First-principles data

[DFT-r2SCAN] Sr2Pd2In (space group #15), uniaxial [001] strain of +1.6%, laterally clamped: density of states within about 0.2 eV of the Fermi level = 0.388 states/eV per atom
[DFT-PBEsol] rock-salt aluminium arsenide, biaxially strained by -1.5% in the (001) plane: density of states within about 0.2 eV of the Fermi level = 0.375 states/eV per atom, mean Fermi velocity = 7.529 10⁵ m/s, energy relative to the unstrained cell = 6.037 meV/atom, mean in-plane stress, positive in tension = -3.579 GPa
[optB88-vdW] indium monobismuthide (space group #216), biaxially strained by -2.4% in the (110) plane (remark: doubtful): density of states within about 0.2 eV of the Fermi level = 0.119 states/eV per atom
[RPBE] V3Co (space group Pm-3n), on the lattice of V3Rh (remark: doubtful): density of states within about 0.2 eV of the Fermi level = 0.847 states/eV per atom
[optB88-vdW] ordered NiSi0.25Ge0.75 (space group #6), biaxially strained by +1.6% in the (010) plane: density of states within about 0.2 eV of the Fermi level = 0.344 states/eV per atom
[DFT-PBE] ScNi2 (space group #227): density of states within about 0.2 eV of the Fermi level = 0.763 states/eV per atom
[DFT-r2SCAN] TaMoS4 (space group #187): density of states within about 0.2 eV of the Fermi level = 0.382 states/eV per atom
[DFT-PBE] SnCuO2 (space group #99): density of states within about 0.2 eV of the Fermi level = 0.429 states/eV per atom, mean Fermi velocity = 3.312 10⁵ m/s
[DFT-PBEsol] HfWZr2Si4 (space group #6), ε_[010] = -1%, uniaxial: density of states within about 0.2 eV of the Fermi level = 0.464 states/eV per atom, energy relative to the unstrained cell = 0.706 meV/atom, uniaxial stress, positive in tension = -1.516 GPa
[LDA (VWN)] fcc nickel: density of states within about 0.2 eV of the Fermi level = 1.788 states/eV per atom, mean Fermi velocity = 2.702 10⁵ m/s, spin polarisation near the Fermi level = -79.55 %, largest spin moment on one atom = 0.619 μB; vs experiment: ordered moment = 0.6 μB (for Ni, reduced to saturation at 0 K)
[DFT-PBEsol] yttrium(II) oxide (space group #216), biaxially strained by -2% in the (110) plane: density of states within about 0.2 eV of the Fermi level = 0.743 states/eV per atom, mean Fermi velocity = 3.989 10⁵ m/s, energy relative to the unstrained cell = 8.726 meV/atom, mean in-plane stress, positive in tension = -3.841 GPa
[rSCAN] ordered In0.75Al0.25Sb (space group #47): density of states within about 0.2 eV of the Fermi level = 0.436 states/eV per atom